DFT results

crystal; symmetry; observed; theory; remark; result
NiCr₂Se₂S₂; C2/m, no. 12; -; HSE06; -; calculated direct gap Eg^dir 1.73 eV
gallium arsenate; I-4, no. 82; GaAsO4 (hexagonal, P3121): density 4.2 g/cm³ (calculated from X-ray cell); HSE06; -; "calculated direct gap Eg^dir 5.99 eV; density 3.43 g/cm3; signed distance to the hull of all other phases (positive above) -88 meV/atom"
InSn₂Cl₅; I4/mcm, no. 140; -; HSE06; -; "calculated direct gap Eg^dir 3.51 eV; calculated Eg (with SOC) 3.43 eV"
TbZnSbO; P4/nmm; -; HSE06; 4f levels left out; calculated direct gap Eg^dir 1.10 eV
rubidium metaborate; R-3m, no. 166; -; HSE06; -; calculated direct gap Eg^dir 6.21 eV
NaLi3SiO4; I41/a; -; r2SCAN; -; calculated direct gap Eg^dir 5.47 eV
CsSbAsF₇; P1, no. 1; -; PBE0; -; "calculated direct gap Eg^dir 6.82 eV; density 3.78 g/cm3"
BeICl; I2₁2₁2₁, no. 24; -; HSE06; -; calculated direct gap Eg^dir 5.48 eV
Cs2AgVS4; Fddd; -; HSE06; -; calculated direct gap Eg^dir 2.60 eV
CaZn₂As₂; P-3m1, no. 164; -; HSE06; -; calculated direct gap Eg^dir 1.29 eV
CuAuS; Cmme, no. 67; -; HSE06; -; calculated direct gap Eg^dir 1.10 eV
silicon diphosphide; P-42₁m, no. 113; SiP2 (orthorhombic layered, Pnma): smallest direct gap 2.26 eV (polarisation-resolved reflectance contrast); HSE06; -; "calculated direct gap Eg^dir 2.32 eV; density 2.34 g/cm3"
Tl2UO4; P-3m1; -; HSE06; -; calculated direct gap Eg^dir 3.18 eV
Li₂PbS₂; P-3m1, no. 164; -; HSE06; -; calculated direct gap Eg^dir 2.58 eV
Mg₅Zn₃Ta₄O₁₈; P3, no. 143; -; HSE06; -; calculated direct gap Eg^dir 5.51 eV
Y₄N₂S₃; P-3m1, no. 164; -; HSE06; -; calculated direct gap Eg^dir 2.66 eV